DFT results

## tetragonal BaLa$_2$ZnO$_5$ (space group I4/mcm, no. 140)
HSE06 results
V/N: 15.3 Å3/atom
experiment: volume = 15.37 Å³/atom (diffraction)

## tetragonal CaMnFeSi$_2$ (space group I$\bar{4}$m2, no. 119)
r2SCAN results
V/N: 16.4 Å3/atom

## Y2Ir2Sn (space group P4/mbm)
r2SCAN+rVV10 results
V/N: 21.2 Å3/atom

## LaRuSi (space group P4/nmm)
r2SCAN results
V/N: 21.6 Å3/atom
experiment: volume = 20.92 Å³/atom (diffraction)

## trigonal TaNb$_3$Te$_8$ (space group P$\bar{3}$m1, no. 164), spin-restricted
vdW-DF3-opt2 results
V/N: 26.5 Å3/atom

## Ti3PbO (space group Cmcm)
revTPSS results
V/N: 15.2 Å3/atom

## hexagonal BaSn$_3$O$_4$ (space group P$\bar{6}$2c, no. 190)
r2SCAN results
V/N: 19.6 Å3/atom

## triclinic Ca$_3$Ga$_3$N$_5$ (space group P$\bar{1}$, no. 2)
r2SCAN results
V/N: 13.8 Å3/atom

## monoclinic Sc$_3$AsTe$_2$ (space group C2/m, no. 12)
r2SCAN+rVV10 results
V/N: 23.6 Å3/atom

## tetragonal PtInGe (space group P4/nmm, no. 129)
r2SCAN results
V/N: 19.9 Å3/atom

## orthorhombic manganese(II) orthogermanate (space group Pnma, no. 62)
r2SCAN+U results
V/N: 12.2 Å3/atom

## trigonal Ti$_6$Pb$_2$O (space group P$\bar{3}$m1, no. 164)
r2SCAN results
V/N: 16.6 Å3/atom